First-principles data

Mg3FeF8 [Cmmm] was studied in PBE, where its calculated widest gap near the Fermi level equals 1.729 eV and its calculated gap between filled and empty levels equals 0.630 eV. Bi substituting for Zn (site 5 of 7) in Zn7S4Se2Te [R3m] (1 in 21) was studied in LDA+U, where its calculated gap between filled and empty levels equals 0.000 eV. Within PBE, the (11-20) surface plane of Mg1 O2 Zn1 [P3m1, no. 156] (6.5 Å thick film) is found to have a calculated smallest direct gap of 2.396 eV. Experiment gives Mg1 O2 Zn1 (alloy, P63mc) a band gap of 4.5 eV (film). In1 Mg2 [P-62m, no. 189] was studied in PBEsol, where its density of states within about 0.4 eV of the Fermi level equals 0.382 states/eV per atom. A nanosheet of Al1 F3 was studied in PBE, where its mean distance to the nearest neighbour equals 1.839 Å, its height between the outermost atoms equals 1.990 Å, its lattice constant a equals 4.937 Å and its mean distance from F to its 2 nearest neighbours equals 1.839 Å. B2 RuAl was studied in PBEsol, where its lattice constant a equals 2.977 Å. In experiments on it, a = 2.992 Å (diffraction). Within r2SCAN, the (110) surface plane of N2 O1 Si2 [Cmc2<sub>1</sub>, no. 36] (18.8 Å thick film) is found to have an ionization energy of 6.92 eV. Within RPBE, the (111) surface plane of Cl6 Sn1 Tl2 [Fm-3m, no. 225] (11.9 Å thick film) is found to have an ionization energy of 7.29 eV. Within PBEsol, Zn substituting for Cu in Ni6CuAl [P4/mmm] (1 in 4) is found to have a substitution energy of -0.65 eV. Within PBE, Hf1 Nb1 O8 Ta1 Ti1 [P-1, no. 2] is found to have a formation energy of -2.92 eV per atom. Within LDA, the (010) surface plane of B2 Fe1 Ni1 [Pmn2<sub>1</sub>, no. 31] (10.1 Å thick film) (remark: doubtful) is found to have a surface energy of 3.01 J/m². The (10-10) surface plane of Si1 Sn1 [P6<sub>3</sub>mc, no. 186] (11.0 Å slab, dangling bonds saturated with H) was studied in PBEsol, where its electron affinity equals 3.69 eV.